Computed values

crystal & symmetry & method & K$_0$ [GPa] & measured \\
\hline
ZnCrO$_5$As & C2/c, no. 15 & r²SCAN+U & 143 & - \\
L10 PtCr & - & r²SCAN & 197 & - \\
wurtzite mercury selenide & P6$_3$mc, no. 186 & PBEsol & 51 & HgSe (zinc blende, F-43m): bulk modulus = 51.6 GPa (high-pressure elastic constant measurement) \\
FeCuO$_3$ & R-3, no. 148 & r²SCAN & 209 & - \\
hexagonal FeBaO$_3$ & - & r²SCAN & 143 & FeBaO3 (Pm-3m): bulk modulus = 120 GPa (powder X-ray diffraction in a diamond-anvil cell to 50 GPa) \\
Ca$_2$SBr$_2$ & P-3m1, no. 164 & r²SCAN & 16 & - \\
chalcopyrite copper gallium diselenide & - & r²SCAN & 70 & bulk modulus = 71 GPa (chalcopyrite) \\
La2GdO3 & Immm & r²SCAN & 139 & - \\
Hf$_{20}$Si$_{12}$B & P2/m, no. 10 & r²SCAN & 151 & - \\
Zr2Rh6B & Fm-3m & r²SCAN & 237 & - \\
langasite-type TaFe$_3$Sr$_3$Si$_2$O$_{14}$ & - & r²SCAN+U & 98 & - \\
GaCo$_5$Mn$_6$ & Cmmm, no. 65 & r²SCAN & 151 & - \\
Ga$_2$Co$_3$Er & P6/mmm, no. 191 & r²SCAN & 137 & - \\
Hf5Te4 & I4/m & r²SCAN & 83 & - \\
LaIr2O6 & P-31m & r²SCAN & 151 & - \\
MnCoRhGa & F-43m & r²SCAN & 169 & - \\